DFT results

ZrN in P63/mmc, (10-10) surface, 5.5 Å film
functional: GGA-PBEsol
surface energy σ: 2.28 J m⁻²

Cu2AgNaBa2O4 in P-1
functional: r2SCAN0
calculated band gap Eg: 3.93 eV

A15 Ta3Ge, neutral Ge-on-Ta antisite defect, 32 atoms/cell
functional: r²SCAN
N(E) within ~0.4 eV of EF: 0.636 states/eV per atom

SnMg2SiN4 (100) in I-4, 4.7 Å thin film
functional: HSE06@PBE
electron affinity: 3.54 eV

Co2LiO4 in P2/m, Fe-on-Co substitution (site 2 of 2), with 12.5% iron
functional: HSE
net spin magnetisation per cell: 5 μB
largest on-site spin moment: 2.793 μB

ordered Al0.5Ga0.5Te, Pb-on-Ga substitution in a sheet, with 12.5% lead
functional: r2SCAN+rVV10
E_vac − EF: 4.29 eV

AlInCu2Se4 (11-20) in P-3m1, 7.9 Å thin film
functional: MACE-MPA-0 (machine-learned potential)
surface energy σ: 0.04 J m⁻²

CoIr in P4/nmm
functional: SevenNet-l3i5 (machine-learned potential)
formation energy per atom: 0.00 eV/atom

ordered In0.5Ga0.5Se in P63mc, nanosheet, layer number N = 1
functional: PBE+D3(BJ)
mean nearest-neighbour distance: 2.572 Å
distance between the outermost atomic planes: 5.129 Å
length of lattice vector a: 3.889 Å

AlBN2 in P-4m2, Zn-on-Al substitution, sublattice concentration 1/8
functional: PBE+D3
largest on-site spin moment: 0.178 μB

Na3VO4 in I-42m
functional: HSE
calculated band gap Eg: 5.57 eV

MgZnO2 in P3m1, Ga substituting for Zn, under +3% of biaxial strain in the (0001) plane, 1 in 9
functional: GGA-PBEsol
ΔE_sub: -0.08 eV

zinc-blende AlP in F-43m, (110) surface, 11.6 Å film
functional: DFT-LDA
ionization energy: 5.89 eV

GaAl3As2Sb2 in Pm
functional: r²SCAN
formation energy per atom: -0.37 eV/atom

1T-TiS2, Ta-on-Ti substitution, sublattice concentration 1/9
functional: r²SCAN
remark: doubtful
N(E) within ~0.4 eV of EF: 0.203 states/eV per atom

Ga2Al3P3As2 in Imm2, (100) surface, 4.0 Å film
functional: DFT-LDA
remark: doubtful: it includes the strain energy of another functional's geometry
surface energy σ: 0.79 J m⁻²

Sn2SSe3 in P21/m
functional: PET-OMat-S+D3(BJ) (machine-learned potential)
remark: without LO-TO splitting
maximum zone-center phonon frequency (no LO-TO splitting): 287 1/cm

rock-salt LaSe
functional: GGA-PBE
N(E) within ~0.2 eV of EF: 0.589 states/eV per atom
mean Fermi speed: 7.002 10⁵ m/s

La2SbF2Cl in P4mm, neutral F vacancy, 24-atom cell
functional: r²SCAN
net spin magnetisation per cell: 1 μB
largest on-site spin moment: 0.060 μB

3C-SiC (110), 7.7 Å thick hydrogen-passivated film
functional: r2SCAN+D3(BJ)
ionization energy: 5.34 eV

wurtzite InSb in P63mc, (10-10) surface, 16.2 Å film
functional: WC
remark: doubtful: it includes the strain energy of another functional's geometry
surface energy σ: 0.36 J m⁻²

1T-HfSe2 in P-3m1, sheet, 4 layers
functional: DFT-LDA
electron affinity: 5.37 eV

Os2CsO6 in I41/amd, Rb-on-Cs substitution, sublattice concentration 1/4
functional: GGA-PBEsol
remark: doubtful: it includes the strain energy of another functional's geometry
ΔE_sub: 0.29 eV

CoCu3 in Cmcm, (001) surface, 5.3 Å film
functional: r²SCAN
E_vac − EF: 4.65 eV

beta-MoSi2 (11-20) in P6222, 3.8 Å thin film
functional: HSE
E_vac − EF: 4.48 eV
expt.: MoSi2 (I4/mmm): work function = 4.5 eV

anatase TiO2
functional: LDA+U
V/N: 11.4 Å3/atom
expt.: volume = 11.17 Å³/atom (diffraction)

CuAu-type In0.5Ga0.5P
functional: SCAN
excess enthalpy over a mechanical mixture of F-43m InP and F-43m GaP: 30.62 meV per atom

Al4ZnMgO8 in F-43m, neutral vacancy on the O sublattice (next to 3 Al and 1 Zn), supercell size: 28 atoms, reference: pure elements
functional: MACE-MPA-0 (machine-learned potential)
formation enthalpy: 6.56 eV

ordered Hg0.5Zn0.5O (11-20) in P3m1, 3.4 Å thin film
functional: GGA-PBE
electron affinity: 4.15 eV

CrTi2Zr2N5 (010) in Immm, 8.7 Å thin film
functional: GGA-PBEsol
surface energy σ: 1.38 J m⁻²

ordered LiCl0.75Br0.25 (11-20) in R-3m, 3.7 Å thin film
functional: GGA-PBEsol
surface energy σ: 0.35 J m⁻²

YSc3AlN5 in Cm
functional: GGA-PBEsol
length of lattice vector a: 5.495 Å
unit-cell parameter b: 3.173 Å
cell length c: 13.00 Å
density ρ: 4.747 g cm⁻³
mean nearest-neighbour distance: 2.219 Å
average distance from Al to its 6 nearest neighbors: 2.144 Å